formula, symmetry, case, observed, theory, result
Cs2AgAuSe2, "P-6m2, No. 187", -, -, PET-MAD-S 1.6 (machine-learned potential), modulus of rigidity (Hill average) 16.91 GPa; Young's modulus (Voigt–Reuss–Hill average) 42.91 GPa; elastic tensor component C11 68.02 GPa; elastic tensor component C12 27.64 GPa; elastic tensor component C13 15.98 GPa; elastic tensor component C33 38.47 GPa
Hf2Cr, "C2/m, No. 12", -, -, HSE12s, density of states within about 0.2 eV of the Fermi energy 0.534 states/eV per atom
Sr2LaO3F, "P4/nmm, No. 129", -, -, r²SCAN, ΔE_f -3.27 eV/atom
PtAl, "R-3m, No. 166", -, -, SevenNet-l3i5 (machine-learned potential), bulk elastic modulus 167 GPa
antimony trisulfide (Sb2S3), -, "free-standing 2D crystal, uniaxially strained by -1.6% along a shortest lattice vector", -, TPSS, ionisation energy 5.51 eV
wurtzite MgSe, P63mc, -0.75% uniaxial strain along [11-20], "unstrained MgSe (zinc blende, F-43m): band gap = 4.05 eV (300 K)", MN15, theoretical minimum direct energy gap 4.739 eV; ΔE vs. the undeformed cell 0.213 meV/atom; uniaxial normal stress (compression negative) -0.327 GPa
neptunium tetrachloride (NpCl4), "I4_1/amd, No. 141", -, "formation enthalpy = -987.5 kJ/mol (298 K, solution calorimetry in HCl)", r²SCAN, ΔE_f -2.10 eV/atom
TiMo5, Cmmm, -, -, GGA-PBEsol, density of states within about 0.2 eV of the Fermi energy 0.468 states/eV per atom; modulus of rigidity (Hill average) 111.2 GPa; Young's modulus (Voigt–Reuss–Hill average) 291.0 GPa; Poisson's ratio (Voigt–Reuss–Hill average) 0.308; longitudinal wave velocity of the polycrystalline aggregate 6.474 km s⁻¹; polycrystalline transverse sound velocity 3.410 km s⁻¹